Simulation summary

According to r2SCAN+rVV10, tetragonal TaLi3Te4 in I-42m has a magnetic moment of 0.00 μB per atom.

According to r²SCAN, rhombohedral VAlO3 in R-3 (remark: the magnetic order is undecided) has a magnetic moment of 0.00 μB per atom.

According to r²SCAN, Nb3Co2Si in Fd-3m has a formation energy of -0.34 eV per atom.

According to HSE, monoclinic CdMg8Na7OF23 in Pm has a computed band gap of 4.90 eV.

According to band alignment in G0W0 (on r2SCAN's bands), a (101) slab of monoclinic Ra2Ba2O7 in C2/m (remark: the crystal distorts in a learned potential) has an ionisation energy by G0W0 at the most stable face of 5.67 eV and an electron affinity by G0W0 of 0.86 eV.

According to GGA-PBEsol, orthorhombic ZnSr2O3 in Immm has a computed band gap of 1.04 eV.

According to r2SCAN+U, monoclinic Ni12Zn6GdNaO32 in Cm has a shear modulus of 50 GPa and a Young's modulus of 137 GPa.

At the r²SCAN level, orthorhombic Cd7Pt3 in Imm2 shows a magnetic moment of 0.00 μB per atom.

According to DD-r2SCANH with spin-orbit coupling, tetragonal GaZn2PN4 in I-4 has a computed band gap of 4.44 eV.

According to r²SCAN, Na2Mg2Zr4Ru3 in I4/mmm has a shear modulus of 28 GPa and a Young's modulus of 72 GPa.

At the r²SCAN level, a (001) slab of monoclinic tungsten(VI) oxide in P2_1/c shows an ionization energy of 8.12 eV.

According to r²SCAN, tetragonal ordered NiGa0.25Al0.75 in P4/mmm has a formation energy of -0.60 eV per atom.

At the r²SCAN level, orthorhombic chrome carbide in Fddd shows a bulk modulus of 161 GPa. In the lab, Cr3C2 (Pnma) shows a bulk modulus of 292 GPa (powder, synchrotron XRD in a diamond anvil cell to 44.5 GPa).

According to r2SCAN+rVV10, tetragonal ordered Ge0.4Si0.6 in P4_12_12 has a formation energy of 0.05 eV per atom.

According to r²SCAN, tetragonal AlBeMg14 in P4/mmm has a density of 1.85 g/cm³, an energy above competing phases of 93 meV/atom, a cohesive energy of 1.87 eV/atom and a states at Fermi level of 0.37 per eV per atom.

At the r²SCAN level, trigonal Al4SrO6 in P-31c shows a volume of 11.7 Å³ per atom.

According to r²SCAN, a (100) slab of monoclinic CoFeTaTiAs2 in P2_1/m has a surface energy of 1.46 J/m².

According to HSE, rhombohedral Cu12K3RbSe8 in R-3m has a computed least direct gap of 2.03 eV.

At the r2SCAN+rVV10 level, rhombohedral InSiS3 in R-3 shows a density of 3.65 g/cm³, an energy above competing phases of -4 meV/atom and a cohesive energy of 4.08 eV/atom.

At the r²SCAN level, monoclinic FeMnYO4 in C2/m shows a computed band gap of 0.43 eV.

According to a hybrid's calculation of manganese's light (HSE06 ΔSCF on r2SCAN+U's structure, scaled to measurement), tetragonal MgNaSbO4 in I-42d (ion: Mn2+) has an energy of Mn²⁺'s emission of 2.47 eV.

At the r2SCAN, from the Fermi surface level, ZrNi5 in P63mc shows a mean plasma frequency of 2.31 eV.

At the r²SCAN level, interstitial H in rock-salt VC in Fm-3m shows a binding energy of one added H atom of -1.69 eV and a volume that one added H atom takes up of 3.6 Å³.

At the HSE level, Na2MgSnS4 in P2/m shows a computed least direct gap of 1.87 eV and a computed band gap with spin-orbit coupling of 1.63 eV.

At the r²SCAN level, trigonal AuV3C2 in P-3m1 shows a bulk modulus of 221 GPa.

According to r2SCAN+D4, YbAl2GeTe5 in R3m (remark: the magnetic order is undecided) has a largest atomic moment of 0.09 μB, a magnetisation of 0.00 T and a size of the spin polarisation at Fermi level of 74 %.

At the r²SCAN level, a (010) slab of orthorhombic GaP2O2N3 in Pbam shows a surface energy of 0.70 J/m².

According to r²SCAN, tetragonal CdCuAgSiSe4 in I-4 has a magnetic moment of 0.00 μB per atom.

At the r2SCAN+rVV10 level, monoclinic SnMgAgNaO4 in P2_1/c shows a magnetic moment of 0.00 μB per atom.

According to HSE, Zr2SeS3 in Imm2 has a computed least direct gap of 0.87 eV.

According to DD-RSH-CAM with spin-orbit coupling, Sc2GeSe4 in Fd-3m has a computed excess of the least direct gap over the band gap by DD-RSH-CAM of 0.05 eV.

At the r²SCAN level, monoclinic Co2SiP in C2/m shows a magnetic moment of 0.00 μB per atom.